Calculated properties

formula & space group & functional & result & measured \\
\hline
La$_{2}$C$_{2}$I & C2/c, No. 15 & r2SCAN+rVV10 & volume 23.7 Å^3/atom & - \\
pilsenite (Bi$_{4}$Te$_{3}$) & - & vdW-DF-cx & volume 33.7 Å^3/atom & volume = 34.22 Å³/atom (diffraction) \\
BeMgBr$_{4}$ & Cmcm, No. 63 & rev-vdW-DF2 & total magnetic moment per atom 0.00 Bohr magnetons per atom & - \\
CsSbAsF$_{7}$ & P$\bar{1}$, No. 2 & r²SCAN & theoretical density 4.14 g/cm3; energy above the convex hull of competing phases 12 meV atom⁻¹; cohesive energy (E$_{coh}$) 3.78 eV atom⁻¹ & - \\
Zr$_{5}$Na$_{2}$Se$_{8}$ & C2/m, No. 12 & r²SCAN & lowest of the three principal plasma energies 2.48 eV; integrated solar absorptance A$_{sol}$ of an optically flat surface 55 %; localised surface plasmon Q factor (−ε$_{1}$/ε$_{2}$) for 633 nm light 0.00; reflectivity at 633 nm 20 %; light transmittance τ$_{v}$ of a layer of thickness 10 nm under daylight illumination 73 %; reflectance contrast between polarisations at 633 nm 7 points & - \\
W$_{2}$O$_{5}$Cl$_{2}$ & Fmm2, No. 42 & r2SCAN+D4 & theoretical band gap 2.41 eV & - \\
BeIn2Se4 & I-42m & HSE06 & theoretical band gap 1.96 eV & - \\
ZnCsAs & P6$_{3}$/mmc, No. 194 & r2SCAN, of the electrons alone, at long wavelengths & n$_{max}$ − n$_{min}$ 0.977; refr. index 2.898 & - \\
Y5In3 & I4/mcm & r²SCAN & volume 28.6 Å^3/atom & - \\
BeLiCsCl$_{4}$ & I$\bar{4}$, No. 82 & HSE06 & theoretical E$_{g}$ (direct) 7.19 eV & - \\
bismuth antimonide (BiSb) & P4/mmm, No. 123 & vdW-DF-cx & total magnetic moment per atom 0.00 Bohr magnetons per atom & - \\
Rh3CuH2 & R-3m & r²SCAN & theoretical density 10.65 g/cm3; cohesive energy (E$_{coh}$) 4.09 eV atom⁻¹; DOS at the Fermi level 0.705 per eV per atom & - \\
ZrCuCsSe$_{3}$ & Cmcm, No. 63 & r2SCAN+rVV10 & volume 26.4 Å^3/atom & volume = 26.32 Å³/atom (153 K, diffraction) \\
AlPb$_{4}$Sb$_{3}$O$_{13}$ & R3m, No. 160 & r²SCAN & theoretical density 8.38 g/cm3; energy above the convex hull of competing phases -11 meV atom⁻¹; cohesive energy (E$_{coh}$) 4.55 eV atom⁻¹ & Pb2Al0.5Sb1.5O6.5 (alloy, cubic, Fd-3m): density = 8.45 g/cm³ (powder, calculated from X-ray cell) \\
Ta$_{2}$Li$_{8}$O$_{5}$F$_{4}$ & P2/m, No. 10 & HSE06 & theoretical E$_{g}$ (direct) 2.92 eV & - \\
Al$_{2}$ZrB$_{4}$ & Immm, No. 71 & linear response in r2SCAN & r2SCAN electron-phonon coupling strength 0.61 & - \\